Simulation summary

Q: What does r²SCAN give for half-Heusler LuNiBi?
A: The density is 11.47 g/cc, the energy above the convex hull of competing phases is -83 meV atom⁻¹ and the cohesive energy (E_coh) is 4.45 eV atom⁻¹.

Task: estimate the SCAN result for LiRuO₂ (space group No. 227).
Answer: formation energy from the elements -1.46 eV atom⁻¹

Q: What does AMSET, without screening, in r2SCAN with spin-orbit coupling give for Ag₂HgSiTe₄ (space group No. 82) (temperature: 600, carriers: holes, doping: 19)?
A: The p-type carrier mobility at 600 K computed with AMSET is 21 cm2/V·s, the AMSET thermopower at 600 K for 10¹⁹ cm⁻³ hole doping is 394 uV/K and the AMSET power factor S²σ at optimal hole doping at 600 K is 12.5 μW/(cm K²).

Q: What does r2SCAN+U give for CrWO₅ (space group No. 85)?
A: The volume is 12.7 A^3/atom.

Q: What does r²SCAN give for MgHgAs8 (space group P21)?
A: The K0 is 43 GPa.

Task: estimate the r²SCAN result for ZnGa2GeN4 (space group I-4).
Answer: high-frequency dielectric constant ε∞ (r2SCAN) 5.59

Task: estimate the HSE06+D3 result for HfGe2N4 (space group R-3m).
Answer: formation energy from the elements -0.66 eV atom⁻¹

Task: estimate the r²SCAN result for SrAlSi₅ (space group No. 62).
Answer: current spin polarization P (majority minus minority) 0.00 %, ωp,min over all directions 0.72 eV, maximum plasma frequency over all directions 6.09 eV, resistivity–mean free path product 37.8 10⁻¹⁶ Ω m², best-axis ρλ product 13.9 10⁻¹⁶ Ω m² and resistivity–mean free path product along the least favorable axis 368.1 10⁻¹⁶ Ω m²

Task: estimate the HSE06, with r2SCAN's spin-orbit correction result for chalcopyrite AgAlSe2 (space group I-42d) (wavelength: 355, thickness: 2000, diameter: 80, bias: 5, gap: HSE06, bands: semilocal).
Answer: calculated bandgap of the photodiode absorber 2.27 eV

Q: What does r²SCAN give for Mg₂MoO₄ (space group No. 227)?
A: The volume is 11.1 A^3/atom.

Q: What does r²SCAN give for C15 LaRh2 (space group Fd-3m)?
A: The electron–phonon coupling constant times mean square phonon energy (r2SCAN, including any spin–orbit correction) is 61 meV² and the logarithmic moment ω_log of the Eliashberg spectral function at the r2SCAN level, after any spin-orbit correction is 11.9 meV.

Q: What does r2SCAN+rVV10 give for RbKPdP₂ (space group No. 63)?
A: The volume is 26.4 A^3/atom.

Task: estimate the r2SCAN+rVV10 result for RuIr₃GaGe₃ (space group No. 146).
Answer: K0 142 GPa

Q: What does full matrix elements in PBEsol, on HSE06's bands give for zinc-blende germanium carbide (carriers: both)?
A: The electron mobility μe (full matrix elements) is 980 cm2/V·s and the hole mobility μh (full matrix elements) is 370 cm2/V·s.

Task: estimate the r²SCAN result for Ta6B5S6 (space group P31m).
Answer: magnetization M 0.00 Bohr magnetons per atom

Q: What does r2SCAN+rVV10 give for SrTh2B2O8 (space group R-3m)?
A: The calculated smallest direct band-gap energy Eg,dir is 3.95 eV.

Q: What does r²SCAN give for SrPt₂B₂C (space group No. 139)?
A: The logarithmic average phonon frequency ω_log in r2SCAN is 26.9 meV and the λep⟨(ħω)²⟩ with the r²SCAN functional is 496 meV².

Q: What does r2SCAN, from the optical spectrum give for LiTi₆N₈ (space group No. 225)?
A: The Drude plasma frequency is 4.76 eV.

Task: estimate the perturbation theory (r2SCAN) result for Au₃AsS₃ (space group No. 215).
Answer: electronic relative permittivity εel provided to AMSET 4.9

Task: estimate the r²SCAN result for the (202̄1) Ba₃HfTa₂S₉ surface (space group No. 194) (remark: may be polar).
Answer: surface energy 0.62 J/m2

Q: What does GGA-PBEsol give for Ir2P (space group Fm-3m)?
A: The K0 is 307 GPa.
In the lab, Ir2P (Fm-3m) shows a bulk modulus of 306 GPa (cubic anti-fluorite (CaF2-type), 300 K, synchrotron powder XRD in diamond anvil cell).

Task: estimate the r²SCAN result for A15 Ta₃Ge.
Answer: density 14.99 g/cc, energy above the convex hull of competing phases 134 meV atom⁻¹, cohesive energy (E_coh) 7.13 eV atom⁻¹ and electronic DOS g(EF) 1.21 per eV per atom
Measurements on Ta3Ge (Fe3P type, I-4) find a density of 14.83 g/cm³ (X-ray density, X-ray powder diffraction).

Task: estimate the Boltzmann equation in PET-MAD, on a structure that the potential relaxed and DFT didn't result for ordered In₀.₂₅Ga₀.₇₅N (space group No. 121) (temperature: 300).
Answer: average phonon thermal conductivity at room temperature from Boltzmann transport with an ML potential 78.79 W/m·K, κph at room temperature along the most thermally conductive direction, from the BTE using a machine learning potential (MLP) 80.92 W/m·K, lowest directional lattice thermal conductivity at room temperature from the Boltzmann transport equation with a machine-learning interatomic potential 74.52 W/m·K, ratio of largest to smallest principal lattice thermal conductivity at room temperature from the phonon Boltzmann equation with a machine-learnt potential 1.09, isotropic average of κl at room temperature in the absence of isotopic disorder (MLFF-based Boltzmann transport calculation) 87.40 W/m·K and mode-averaged relative phonon linewidth ⟨Γ/ω⟩ (MLFF + BTE, 300 K) 0.22 %
Experiment gives In0.25Ga0.75N (alloy, P63mc) a thermal conductivity of 2.8 W/(m K) (film, 608 nm, 295 K, time-domain thermoreflectance).

Task: estimate the r²SCAN result for the (190) Ta₂W₂B surface (space group No. 63).
Answer: work function 4.83 eV